First-principles data

SCAN gives Na4PtPdF12 [R-3m] (remark: doubtful: it includes the strain energy of another functional's geometry) an E_f of -2.20 eV/atom.

DFT-r2SCAN predicts that infinite-layer CaCuO2 has a mean atomic volume of 11.6 Å3/atom.

DFT-PBEsol predicts that Rb3CrCl6 [I4/mmm] has a total magnetic moment per atom of 0.30 μB per atom.

DFT-PBEsol gives Hf2GeSiTe2 [P-4m2] an E_f of -0.75 eV/atom.

LDA (VWN) predicts that Hf2TaSe6 [P-3m1] has a N(E) within ~0.2 eV of EF of 0.309 states/eV per atom.

DFT-PBEsol gives NbCoPb [F-43m] (+1.5% biaxial strain in the (110) plane) a theoretical density of 11.00 g cm⁻³, an average nearest-neighbor distance of 2.576 Å, a shortest center-to-vertex distance in the Nb coordination polyhedron of 2.566 Å, a distance from niobium to the furthest atom in its first coordination sphere of 2.638 Å and a strain perpendicular to the (110) plane of -1.439 %.

SCAN predicts that alpha-quartz silicon(IV) oxide has a calculated VBM–CBM gap of 6.38 eV. In the lab, it shows a band gap of 9.0 eV (quartz, approximate).

vdW-DF-C09 predicts that CoRh3 [Cmmm] has a N(E) within ~0.2 eV of EF of 1.768 states/eV per atom, a Fermi velocity averaged over the Fermi surface of 3.068 10⁵ m/s, a spin polarization P close to the Fermi level of -33.23 % and a largest atomic spin magnetic moment of 1.742 μB.

DFT-PBEsol gives BaPbFeO3 [Imm2] (under an applied pressure of 2.5 GPa) a mean atomic volume of 15.7 Å3/atom.

rSCAN gives Al3PAs2 [Cmc2_1] (+1.5% [010] uniaxial strain) a mean atomic volume of 22.2 Å3/atom.

AM05 gives HgP4 [P21/c] a CBM effective mass of 0.34 mₑ.

GFN1-xTB (tight binding) gives Ge3C [P-4m2] an elastic tensor component C44 of 49.79 GPa, a Poisson's ratio (Hill) of 0.290, an estimated Vickers hardness (empirical correlation) of 7.034 GPa, a longitudinal sound velocity vl (polycrystalline) of 5.496 km/s, a polycrystalline shear wave velocity of 2.987 km/s and a θD^el of 376.6 K.

DFT-r2SCAN predicts that SnSiGe2 [P3m1] (+3% biaxial strain parallel to (0001)) (remark: without LO-TO splitting) has a highest phonon wavenumber at q = 0 (without LO–TO splitting) of 353 cm⁻¹.

DFT-HSE06 predicts that hafnium germanate [P-4m2] has a calculated minimum direct band gap of 2.449 eV.

SevenNet-l3i5 (machine-learned potential) predicts that tetragonal thallium indium selenide has a mean atomic volume of 29.9 Å3/atom. When it is measured, the volume is 27.90 Å³/atom (diffraction).

DFT-PBE predicts that TiMoN2 [P3m1] has a theoretical density of 7.168 g cm⁻³, an average nearest-neighbor distance of 2.146 Å, an a-axis lattice constant of 2.875 Å, a unit cell dimension c of 11.12 Å and a mean distance d_avg of the 6 nearest atoms from the Ti site of 2.154 Å.

DFT-PBEsol gives B1 columbium carbide a mean atomic volume of 11.0 Å3/atom. Experiment gives it a volume of 11.16 Å³/atom (diffraction).

PET-OMAD-S (machine-learned potential) predicts that Tl2In2IClBr2 [P4mm] (-3.6% uniaxial strain along [110]) has a strain energy of 3.293 meV/atom and a uniaxial stress (tension positive) of -0.977 GPa.

PET-OMAD-S (machine-learned potential) predicts that Mg4TiN4 [P-43m] has a longitudinal sound velocity vl (polycrystalline) of 8.771 km/s, a polycrystalline shear wave velocity of 5.022 km/s and a θD^el of 717.4 K.

DFT-PBEsol gives ReMnAl2Pb2 [P-4m2] a mean atomic volume of 19.0 Å3/atom.

DFT-r2SCAN gives Pb3CdTe4 [Imma] (-2.4% biaxial strain parallel to (100)) a strain energy of 16.12 meV/atom and a direction-averaged in-plane stress σip (positive for tension) of -3.374 GPa.

DFT-PBEsol gives CdO [F-43m] (-1.5% biaxial strain in the (001) plane) a theoretical density of 6.562 g cm⁻³, an average nearest-neighbor distance of 2.194 Å, a shortest center-to-vertex distance in the O coordination polyhedron of 2.194 Å, a distance from oxygen to the furthest atom in its first coordination sphere of 2.194 Å and a strain perpendicular to the (001) plane of 2.588 %. In the lab, unstrained CdO (rock-salt, Fm-3m) shows a density of 8.2 g/cm³.

CHGNet 0.3.0+D3(BJ) (machine-learned potential) gives LiInPCl [R3m] a lowest optical-branch frequency at the BZ center (negative for an imaginary mode) of 59.45 cm⁻¹.

DFT-r2SCAN predicts that Hf2ZrAl [Pmm2] (+1.6% biaxial strain parallel to (010)) has a calculated VBM–CBM gap of 0.00 eV.